DFT results

monoclinic K2MnFeF6 (space group P21/m, monoclinic); r2SCAN meta-GGA; largest spin moment on one atom: 4.580 μB
tetragonal La2FeScO6 (space group P4/mmm, tetragonal), external pressure of 20 GPa; HSE06 hybrid DFT; largest spin moment on one atom: 1.833 μB
tetragonal Pb4FeRuTa2O12 (space group I4/mmm, tetragonal); HSE06 hybrid DFT; largest spin moment on one atom: 3.976 μB
Ca2TiRuO6 (space group I4/m); HSE06 hybrid DFT; largest spin moment on one atom: 1.178 μB
La2FeAlO6 (space group P4/mmm), at 4 GPa; DFT (PBEsol) (remark: doubtful); largest spin moment on one atom: 2.155 μB
trigonal nickel bromide (NiBr2) (space group P-3m1, trigonal); HSEsol; largest spin moment on one atom: 1.570 μB [experimental value: NiBr2 (R-3m): ordered moment = 2 μB (for Ni)]
cubic CuNi2O4 (space group Fd-3m, cubic); DFT (PBEsol); largest spin moment on one atom: 0.320 μB
orthorhombic CdCr2As2O10 (space group Fddd, orthorhombic); r2SCAN meta-GGA; largest spin moment on one atom: 2.340 μB
orthorhombic NbVP (space group Pnma, orthorhombic); DFT (PBE); largest spin moment on one atom: 0.000 μB
FeI3O9 (space group P63); r2SCAN meta-GGA (remark: not the ground state); largest spin moment on one atom: 4.110 μB [experimental value: ordered moment = 4.08 μB (for Fe, 1.6 K, neutron powder diffraction)]
monoclinic CdMnS2 (space group Cm, monoclinic), uniaxial [100] strain of +2.4%; PBE0; largest spin moment on one atom: 4.460 μB
rhombohedral Li2CoMn3O8 (space group R3m, rhombohedral), (0001) biaxial strain, ε = -1%; PBEsol+U; largest spin moment on one atom: 3.007 μB
orthorhombic MnTiO2Br2 (space group Pmm2, orthorhombic); vdW-DF; largest spin moment on one atom: 4.464 μB
hexagonal GdInPb (space group P63/mmc, hexagonal), keeping the GdAgPb lattice; DFT (PBE); largest spin moment on one atom: 6.738 μB
tetragonal NaMnAs (space group P4/nmm, tetragonal), (110) biaxial strain, ε = -1.2%; DFT (PBE); largest spin moment on one atom: 3.250 μB [experimental value: unstrained NaMnAs (PbFCl type, P4/nmm): ordered moment = 4.01 μB (for Mn, extrapolated to 0 K)]
SrTi2B2O7 (space group R32), +3% uniaxial strain along [11-20]; DFT (PBE); largest spin moment on one atom: 0.784 μB